Calculated properties

1. tetragonal ordered K0.75Na0.25In0.5Al0.5 [P-4m2, no. 115]: DFT-PBE (remark: doubtful: it includes the strain energy of another functional's geometry) ΔH_mix relative to Na2InAl (F-43m) and K2InAl (F-43m) 14.88 meV atom⁻¹
2. delta-GaSe [P63mc, no. 186], 2D form, 1L: HSE06+D3(BJ) computed energy gap 2.97 eV; vs measured: GaSe (P63mc): band gap 2.3 eV (film, 3 layers, 77 K, scanning tunnelling spectroscopy)
3. trigonal Co2AlSi2 [P-3m1, no. 164], (0001)-oriented surface, slab thickness = 9.3 Å: DFT-PBE mean NN distance 2.318 Å, geometric slab thickness excluding atomic radii 7.687 Å, shortest nearest-neighbor distance 2.270 Å
4. trigonal Na2H [P-3m1, no. 164], V_Na[0], simulation box of 27 atoms: DFT-r2SCAN density of states N(E) averaged over approximately EF ± 0.4 eV 0.160 states/eV per atom
5. hexagonal NbWS2Se2 [P-6m2, no. 187]: rev-vdW-DF2 formation energy from the elements -0.87 eV per atom
6. Ba2AgAuBi2 [P-6m2]: SevenNet-0 (machine-learned potential) atomic volume 34.2 Å³ per atom
7. Cu3ZnO4 [Pmmm]: DFT-PBEsol density of states N(E) averaged over approximately EF ± 0.4 eV 0.693 states/eV per atom
8. monoclinic InAl5N6 [Cm, no. 8], Ga_Al (site 4 of 5), 1/10 substitution: DFT-PBEsol substitution energy 1.70 eV
9. orthorhombic Cs2Se [Pnma, no. 62], (001)-oriented surface, slab thickness = 5.3 Å: DFT-r2SCAN mean NN distance 3.455 Å, geometric slab thickness excluding atomic radii 3.243 Å, shortest nearest-neighbor distance 3.455 Å
10. trigonal In2GaNAs2 [P3m1, no. 156], N_As[0] (next to 4 In), 24-site supercell, all Δμ = 0 relative to the elemental phases: DFT-PBEsol ΔEf 0.25 eV
11. cubic BP, (110)-oriented surface, slab thickness = 19.2 Å: DFT-r2SCAN ionisation energy 5.67 eV
12. orthorhombic SnPtSe4 [Imma, no. 74], (110)-oriented surface, slab thickness = 10.9 Å: HSE06@PBE ionisation energy 6.03 eV
13. rhombohedral ordered NaLiTe0.5Se0.5 [R3m, no. 160]: HSE06@PBE computed energy gap 2.91 eV
14. monoclinic PdTa2S4Te2 [Cm, no. 8]: PBE+D3(BJ) formation energy from the elements -0.73 eV per atom
15. tetragonal Li2Sn5 [P4/mbm, no. 127]: DFT-r2SCAN (remark: doubtful) density of states N(E) averaged over approximately EF ± 0.4 eV 0.314 states/eV per atom
16. rhombohedral ordered Sr0.25Ca0.75O [R-3m, no. 166]: DFT-PBEsol atomic volume 14.3 Å³ per atom
17. tetragonal SrTiO3 [I4/mcm, no. 140], (100)-oriented surface, slab thickness = 5.6 Å: DFT-PBE mean NN distance 1.973 Å, geometric slab thickness excluding atomic radii 4.698 Å, shortest nearest-neighbor distance 1.777 Å
18. RuCoSi2 [P21]: SevenNet-0 (machine-learned potential) (remark: without LO-TO splitting) top zone-centre optical mode 355 1/cm
19. B33 HfNi [Cmcm, no. 63], (001)-oriented surface, slab thickness = 12.0 Å: DFT (LDA) (remark: doubtful: it includes the strain energy of another functional's geometry) surface energy per unit area 2.37 J/m²
20. BiSbSeTe2, 2D form: DFT (LDA) (remark: doubtful) electron affinity (EA) 4.82 eV
21. 2H delafossite CuGaO2, N_O, 1/16 substitution: DFT-r2SCAN net spin magnetic moment per cell 1 Bohr magnetons, maximum spin magnetic moment on a single atom 0.167 Bohr magnetons
22. orthorhombic ordered CdSe0.5Te0.5 [Pmn21, no. 31]: PBE0@PBE computed energy gap 1.75 eV
23. Lu2TaNbO8 [P2]: DFT-PBE (remark: doubtful) cell parameter a 5.048 Å, average distance from Lu to its 6 nearest neighbors 2.255 Å
24. TiO [P-62m]: DFT-PBE (remark: doubtful) density of states N(E) averaged over approximately EF ± 0.2 eV 0.123 states/eV per atom